Zr5Ca2N8 (C2/m) by r²SCAN → cell volume per atom 13.4 Å³ per atom
Cu3PO4 (C2/c), interstitial H by r2SCAN, against HSE06's band edges → donor ionization energy ΔE_D from the conduction band edge 1.90 eV, interstitial hydrogen acceptor energy E_A − E_V 1.75 eV, energy separation between the deepest defect level and the nearest band edge 0.58 eV
4H-SiC crystal grown in hydrogen (10^−1 bar, 1650 °C, anion share 1) with Al incorporated at 10^18.4 cm⁻³ by our DFT code (r2SCAN) (remark: hydrogen from H2 or its compound with the anion, whichever gives it the lower chemical potential; in holes, at the solubility limit) → log₁₀(doping limit/cm⁻³) 19.62
TlPd3H (Pm-3m) by r²SCAN → net magnetic moment μ 0.00 μB per atom
10^20 cm⁻³ Nb-doped WSe2 from growth at 1100 °C and anion share 0.75 by our DFT code (r2SCAN) → log10 hole carrier concentration (cm-3) 20.00, log₁₀ of the solubility C_sol in cm⁻³ 21.08, chemical potential excess over saturation -0.670 eV
Ga2ZrLi (P4/mmm), (111) surface plane by r2SCAN+rVV10 → workfunction 3.80 eV
GaCaSiH (P3m1) by HSE → calculated smallest direct gap 1.83 eV
Ra3BiN (Pm-3m), (211) surface by r2SCAN+rVV10 → specific surface energy 0.54 J/m^2
AgSrSF (P4/nmm), (103) surface plane by r²SCAN → specific surface energy 0.69 J/m^2
potassium orthovanadate (K3VO4) (Pnma) by r²SCAN → cell volume per atom 18.1 Å³ per atom [experimental value: K3VO4 (I-42m): volume 17.82 Å³/atom (diffraction)]
Ac2IF5 (P-3m1) by r²SCAN → ΔH_f -4.13 eV per atom
cubic SrHfO3 (Pm-3m) by r²SCAN → cell volume per atom 14.0 Å³ per atom
Cu2ZnSiO4 (C2/m) by r²SCAN → mass density 5.71 g/cm³, cohesion energy 4.77 eV per atom
Pt2YPr2 (R-3) by r²SCAN (remark: 4f levels left out) → calculated VBM–CBM gap 0.00 eV
SnAuLu (P-6m2), (10-12) surface plane by r2SCAN+rVV10 → specific surface energy 1.23 J/m^2
beryllium aluminate (BeAl2O4) (Fd-3m) by HSE → calculated VBM–CBM gap 8.64 eV [experimental value: BeAl2O4 (Pnma): band gap 9.0 eV (single crystal, 300 K, estimate from VUV reflection and luminescence excitation spectra)]
Pd2Sr3As2 (C2/m) by r²SCAN → net magnetic moment μ 0.12 μB per atom
UCdPb2O6 (P21/c) by r²SCAN → mass density 9.28 g/cm³, energy relative to competing phases 20 meV atom⁻¹, cohesion energy 5.01 eV per atom
ScHfV2Si2 (P-3m1) by r²SCAN → ΔH_f -0.51 eV per atom
Sm2Hf2O7 (Fd-3m) by r²SCAN → cell volume per atom 13.5 Å³ per atom
TaRhF8 (P-1), (001) surface plane by r2SCAN+rVV10 → VBM depth below vacuum 8.07 eV
GaP with 1.2×10¹⁵ cm⁻³ Mg at +0.43% strain by VASP (r2SCAN) (remark: the next with an even envelope) → spacing to the next energy level 24.8 meV
PdAl3 (Pnma) by r²SCAN → mass density 4.80 g/cm³, energy relative to competing phases 25 meV atom⁻¹, cohesion energy 4.20 eV per atom, density of states at the Fermi energy 0.24 per eV per atom [experimental value: PdAl3 (phase not stated): density 4.583 g/cm³ (X-ray)]
NaCl-type tin arsenide, (110) surface plane by GGA-PBE → workfunction 4.50 eV
protactinium pentoxide (Pa2O5) (R-3m) by GGA-PBE → net magnetic moment μ 0.00 μB per atom
ZnMg2O3 (Immm) by HSE → calculated VBM–CBM gap 4.76 eV
Zn3Cs2S4 (Ibam) by r²SCAN → cell volume per atom 25.7 Å³ per atom
Al2Ba (Fd-3m), (211) surface plane by GGA-PBE → specific surface energy 0.60 J/m^2
ThZrSn (I4/mmm) by r2SCAN+rVV10 → ΔH_f -0.55 eV per atom
B2 TlMg (Pm-3m) by r²SCAN → net magnetic moment μ 0.00 μB per atom
NdPt (Cmcm), (111) surface by r²SCAN → workfunction 3.16 eV
epsilon-zirconium dihydride by r²SCAN → ΔH_f -0.63 eV per atom [experimental value: formation enthalpy -165 kJ/mol (298 K)]